DFT results

With SevenNet-l3i5 (machine-learned potential), we obtain for Zr3Sn (Pm-3m, no. 221) a volume per atom of 22 Å^3/atom. In experiments on Zr3Sn (Pm-3n), the volume is 22.31 Å³/atom (diffraction).

Calculations on Ni2AuIn3 (Cmmm, no. 65) with r2SCAN+rVV10 yield a volume per atom of 18 Å^3/atom.

Calculations on CdMg3ZnS2Te3 (Cm, no. 8) (biaxially strained by -1.6% in the (001) plane) with r2SCAN yield a volume per atom of 28 Å^3/atom.

Calculations on cubic cadmium(II) telluride with AFQMC yield a volume per atom of 34 Å^3/atom. Measurements on it find a volume of 34.01 Å³/atom (diffraction).

With r2SCAN+D3(BJ), we obtain for magnesium monoxide (Fm-3m, no. 225) a volume per atom of 9 Å^3/atom. Experimentally, it has a volume of 9.28 Å³/atom (77 K, diffraction).

Calculations on MgTiRuIr (F-43m, no. 216) with PBEsol yield a volume per atom of 14 Å^3/atom.

With mBEEF, we obtain for CaZr2Ir2 (I4/mmm) (-1.5% biaxial strain in the (001) plane) a volume per atom of 22 Å^3/atom.

With r2SCAN-L, we obtain for Fe2CoNiPd4P4 (I-42m) a volume per atom of 13 Å^3/atom.

Calculations on Sr6SiGeO2 (Imm2, no. 44) (pressure: 2 GPa) with LDA yield a volume per atom of 23 Å^3/atom.

With vdW-DF3-opt2, we obtain for InGa2Al3P6 (P3m1) a volume per atom of 21 Å^3/atom.

With PBEsol, we obtain for MgZnO2 (P4/nmm, no. 129) (pressure: 2 GPa) a volume per atom of 9 Å^3/atom.

With rigid-ion Morse (force field), we obtain for post-perovskite calcium metastannate (uniaxial strain ∥ [100]: -1%) a volume per atom of 12 Å^3/atom. Experiment gives unstrained CaSnO3 (Pm-3m) a volume of 10.97 Å³/atom (diffraction).